Simulation summary

Calculations on NaBr (P6_3/mmc) (relaxed from P-62m) with PET-MAD-S 1.6 (machine-learned potential) yield an E_f of -1.84 eV atom⁻¹. When NaBr (B1, Fm-3m) is measured, the formation enthalpy is -359.8 kJ/mol (298 K).
Calculations on 4H-SnSe2 (P63mc) (-4.5% biaxial strain in the (0001) plane) with PBE+D3(BJ) yield a strain along the (0001) plane normal of 3.826 %.
Calculations on ordered In0.25Ga0.75N (P3m1) with PBE+D3(BJ) yield a calculated band-gap energy of 0.82 eV. As measured, In0.25Ga0.75N (alloy, P63mc) has a band gap of 2.55 eV (film, 105 nm, 295 K, optical transmission).
Calculations on hexagonal diamond Sn with GGA-PBE yield a N(E) within ~0.2 eV of EF of 0.045 states/eV per atom, a Hill shear modulus of 21.38 GPa, a Young's modulus E in the Hill approximation of 53.15 GPa, an elastic modulus C11 of 65.57 GPa, an elastic modulus C12 of 21.47 GPa and an elastic modulus C13 of 15.25 GPa. Experiment gives Sn (I41/amd) a shear modulus of 18.4 GPa (cast) and a Young's modulus of 44.3 GPa (298 K, commercially pure).
Calculations on NbRuMo2 (Fm-3m) with GGA-PBE yield a volume of 15.8 Å3/atom.
With PET-MAD-S 1.6 (machine-learned potential), we obtain for AuAlSb4O12 (P2/m) ((010)-plane biaxial strain: -1.6%) a volume of 11.9 Å3/atom.
With HSE06@PBE, we obtain for h-BN (P63/mmc) (+1.5% biaxial strain in the (0001) plane) a calculated band-gap energy of 4.69 eV. Experimentally, unstrained BN (hexagonal, P63/mmc) has a band gap of 6.4 eV (approximate).
With r2SCAN+D3(BJ), we obtain for InSbSe3 (R3m) (+1.5% biaxial strain in (0001), no Poisson relaxation) (remark: without LO-TO splitting) a highest phonon wavenumber at q = 0 (without LO–TO splitting) of 203 cm^-1.
Calculations on CoPtAl2 (P4/mmm) (at 6 GPa) with GGA-PBE yield a N(E) within ~0.2 eV of EF of 0.352 states/eV per atom, an average band velocity magnitude at EF of 6.211 10⁵ m/s, a spin polarization near EF of 20.41 % and a maximum spin magnetic moment on a single atom of 0.721 Bohr magnetons.
Calculations on InGaAl2P4 (Cm) with PET-MAD-S 1.6 (machine-learned potential) yield a volume of 21.6 Å3/atom.
Calculations on PbCdSeTe (R3m) (uniaxial [0001] strain of -1.6%) with GGA-PBEsol yield a volume of 27.5 Å3/atom.
With r²SCAN, we obtain for Al6N5P (Cm) an E_f of -1.35 eV atom⁻¹.
With GGA-PBEsol, we obtain for AsTaO2Se2 (Cmmm) a N(E) within ~0.4 eV of EF of 0.159 states/eV per atom.
With r²SCAN, we obtain for Co3Sn3Si (Cm) a volume of 16.6 Å3/atom.
Calculations on Sc2InGaN4 (Cmmm) with r2SCAN+rVV10 yield a bulk modulus B of 205 GPa.
With GGA-PBEsol, we obtain for Mo3CrN4 (P2/m) ((001)-plane biaxial strain: +2%) (remark: doubtful) a unit-cell edge length a of 4.940 angstrom, a cell parameter along the b axis of 2.860 angstrom, a c-axis lattice parameter of 5.455 angstrom, a mass per unit volume of 8.530 g/cm^3, a nearest-neighbor distance averaged over all atoms of 2.112 angstrom and a shortest Mo nearest-neighbour distance of 2.122 angstrom.
With GGA-PBEsol, we obtain for Ca6CoPdTi2O12 (R32) a calculated band-gap energy of 0.00 eV.
With MACE-MPA-0 (machine-learned potential), we obtain for Zr3Ta5C8 (R-3m) (uniaxial [0001] strain of +1.6%) a strain energy per atom of 4.592 meV/atom and a uniaxial normal stress (compression negative) of 7.779 GPa.
Calculations on InGaN2 (P3m1) with MACE-MPA-0 (machine-learned potential) yield a volume of 13.8 Å3/atom.
Calculations on NaLaAl2Ge2 (Pmm2) with PET-MAD-S 1.6 (machine-learned potential) yield a wavenumber of the lowest-lying optical phonon at the Brillouin zone centre (negative if imaginary) of 51.96 cm^-1.
With GGA-PBEsol, we obtain for Th2Cu (I4/mcm) a bulk modulus B of 82 GPa.
With GGA-PBE, we obtain for Pb2OFCl (Cmme) ((001)-plane biaxial strain: +2.4%) a calculated band-gap energy of 2.69 eV.
Calculations on TiNbO4 (Cmmm) with CHGNet 0.3.0 (machine-learned potential) yield a volume of 11.5 Å3/atom.
With DFT-LDA, we obtain for Cu2GaAlSe4 (I-4) (uniaxial [100] strain of +3%) an electron effective mass of 0.06 mₑ.
Calculations on Li8Ca3Co4 (Fm-3m) with GGA-PBE yield a volume of 18.4 Å3/atom.
With SevenNet-l3i5 (machine-learned potential), we obtain for ordered In0.5Ga1.5O3 (R3) an E_f of -1.73 eV atom⁻¹.
With GGA-PBE, we obtain for LuF3 (P-3m1) ((0001)-plane biaxial strain: +2.4%) (remark: doubtful) a c-axis lattice parameter of 4.239 angstrom and a shortest F nearest-neighbour distance of 2.119 angstrom.
Calculations on Mn2FeSb (F-43m) with DFT-LDA (remark: doubtful) yield a N(E) within ~0.2 eV of EF of 0.911 states/eV per atom, an average band velocity magnitude at EF of 1.480 10⁵ m/s, a spin polarization near EF of 92.59 % and a maximum spin magnetic moment on a single atom of 2.629 Bohr magnetons.
With GGA-PBEsol, we obtain for Sr2SnPbO6 (I4/m) an electron effective mass of 0.27 mₑ.
With DFT-LDA, we obtain for W3TaS2Se6 (P3m1) a N(E) within ~0.4 eV of EF of 0.202 states/eV per atom.
Calculations on Pd2InSb (Pmma) with r²SCAN yield a N(E) within ~0.2 eV of EF of 0.434 states/eV per atom.
With r²SCAN, we obtain for paraelectric LiTaO3 a mass per unit volume of 7.363 g/cm^3, a nearest-neighbor distance averaged over all atoms of 1.968 angstrom, a unit-cell edge length a of 5.187 angstrom, a c-axis lattice parameter of 13.70 angstrom and an average of the 6 shortest interatomic distances from the Ta site of 1.986 angstrom. Experimentally, LiTaO3 (R-3c) has a = 5.22, c = 13.763 Å (trigonal). Experimentally, LiTaO3 (trigonal, R3c) has a density of 7.45 g/cm³ (single crystal, 298 K).